Computed values

1. ilmenite-type LiNbO3 (R-3): revTPSS hole mass (harmonic mean over directions) 1.725 m_e
2. MgCoGe$_2$O$_6$ (C2/c): PBE+U volume 11.3 Å³ per atom
3. LiI (P6$_3$/mmc): DFT (PBE) mean electron effective mass 0.30 electron masses
4. Mo$_2$S$_3$Te (P3m1): HSEsol calculated smallest direct gap 1.374 eV
5. Ca$_2$BiVO$_6$ (I4/m): DFT (PBE) formation energy -2.23 eV per atom
6. rock-salt HfC: DFT (PBE) density 12.52 g/cm³, mean distance to the nearest neighbour 2.329 Å, lattice constant a 4.658 Å, mean distance from the C site to its 6 nearest neighbours 2.329 Å [measured: density 12.7 g/cm³ (cubic), a = 4.641 Å]
7. TaVNb2O10 (Cm): DFT (PBEsol) lattice constant a 7.620 Å, lattice constant b 7.520 Å, lattice constant c 6.783 Å, density 5.194 g/cm³, mean distance to the nearest neighbour 1.855 Å, β of the conventional cell 108.1 °
8. xenotime-type ScPO$_4$, +0.75% uniaxial strain along [110]: DFT (r2SCAN) (remark: doubtful) hole mass (harmonic mean over directions) 2.481 m_e
9. In2Ga3Sb5 (R3m): PET-MAD-S 1.6 (machine-learned potential) elastic constant C44 21.83 GPa, Poisson's ratio (Hill average) 0.266, Vickers hardness (empirical estimate) 3.765 GPa, longitudinal speed of sound in a polycrystal 3.755 km/s, transverse speed of sound in a polycrystal 2.120 km/s, elastic Debye temperature 222.6 K
10. L10 PtZn (P4/mmm), -3.6% biaxial strain in the (001) plane: DFT (PBE) strain normal to the (001) plane 4.948 %
11. TaMo$_3$S$_8$ (Imm2), +0.5% uniaxial strain along [001]: vdW-DF energy relative to the unstrained cell 0.259 meV/atom, uniaxial stress, positive in tension 0.819 GPa
12. rutile NiF$_2$: revPBE largest spin moment on one atom 1.650 μB [measured: ordered moment 2 μB (rutile, for Ni)]
13. Al2Se3 (Cc): PET-OMat-S+D3(BJ) (machine-learned potential) volume 24.4 Å³ per atom [measured: volume 24.63 Å³/atom (diffraction)]
14. CdPbSe$_2$ (P3m1): DFT (PBEsol) (remark: without LO-TO splitting) highest zone-center phonon frequency 179 cm⁻¹
15. HfTaN (Pm): DFT (PBEsol) formation energy -1.24 eV per atom
16. Pd3Ni3GeSi2 (P-6), -2% biaxial strain in the (0001) plane: WC (remark: doubtful) energy relative to the unstrained cell 5.890 meV/atom